DFT results

r2SCAN+SOC gives Ti3Sb in P63/mmc an average DOS within approximately ±0.2 eV of the Fermi level of 1.321 states/eV per atom.
PET-OMat-S (machine-learned potential) gives AgCuPt in F-43m a compression modulus of 118 GPa.
PW91 gives ordered KI0.25Cl0.75 in #221 a hole conductivity effective mass (directional harmonic mean) of 1.281 m₀.
As measured, Mo3Si (Pm-3n) has a formation enthalpy of -113 kJ/mol. GGA-PBEsol predicts that A15 Mo3Si in #223 has a ΔEf of -0.37 eV atom⁻¹.
GGA-PBE predicts that TiTaRu2 in #123 has an average DOS within approximately ±0.2 eV of the Fermi level of 0.769 states/eV per atom and an average vF of 3.484 10⁵ m/s.
GGA-PBEsol predicts that ordered Mg0.5Hg0.5S in #115 (remark: without LO-TO splitting) has a highest phonon wavenumber at q = 0 (without LO–TO splitting) of 346 cm⁻¹.
LDA gives A15 V3Ge an average DOS within approximately ±0.2 eV of the Fermi level of 1.475 states/eV per atom.
As measured, unstrained Cs2AgSbCl6 (Fm-3m) has a = 10.664 Å (213 K, diffraction). r²SCAN predicts that Cs2AgSbCl6 double perovskite in #225 ((111) biaxial strain, ε = +3.6%) has an a of 10.83 Å, a calculated density of 3.719 g cm⁻³, an average nearest-neighbor distance of 2.888 Å, a min. Ag–1NN distance of 2.747 Å, a first-shell Ag bond distance (max.) of 2.747 Å and an ε⊥ (normal to the (111) plane) of -3.661 %.
In experiments on CoSi2 (Fm-3m) at ambient pressure, the resistivity is 15 μΩ cm (single crystal, 298 K, high residual resistivity from defects). r²SCAN predicts that fluorite-type CoSi2 in #225 (pressure: 8 GPa) has an intrinsic resistivity at 300 K of 7.9 μΩ cm.
LDA predicts that BPSe4 in #82 has a hole conductivity effective mass (directional harmonic mean) of 0.348 m₀, an arithmetic mean of the Voigt and Reuss shear moduli of 21.27 GPa, a Hill-averaged Young's modulus of 52.99 GPa, a single-crystal elastic constant C11 of 65.76 GPa and a single-crystal elastic constant C12 of 0.89 GPa.
GGA-PBEsol predicts that NbRuGa2 in #119 has a mean atomic volume of 14.9 A^3/atom.
In experiments on NbC (Fm-3m) at ambient pressure, the volume is 11.16 Å³/atom (diffraction). GGA-PBE predicts that B1 NbC (pressure: 7.5 GPa) has a mean atomic volume of 11.0 A^3/atom.
GGA-PBEsol gives rock-salt ScAs in #225 ((001) biaxial strain, ε = -1.2%) (remark: without LO-TO splitting) a highest phonon wavenumber at q = 0 (without LO–TO splitting) of 266 cm⁻¹.
GGA-PBE predicts that HfNbB2 in #166 has a mean atomic volume of 13.2 A^3/atom.
MS2 gives B2NP in #115 (-1.5% equibiaxial strain in (001), other strain components zero) a calculated band-gap energy of 1.61 eV.
r²SCAN predicts that Sc3InN in #221 (with the lattice vectors of La3InN) has an average DOS within approximately ±0.2 eV of the Fermi level of 0.804 states/eV per atom, a direction-averaged ωp of 2.117 eV and a direction-averaged resistivity scaling figure of merit (ρ0λ) of 25.90 10⁻¹⁶ Ω m².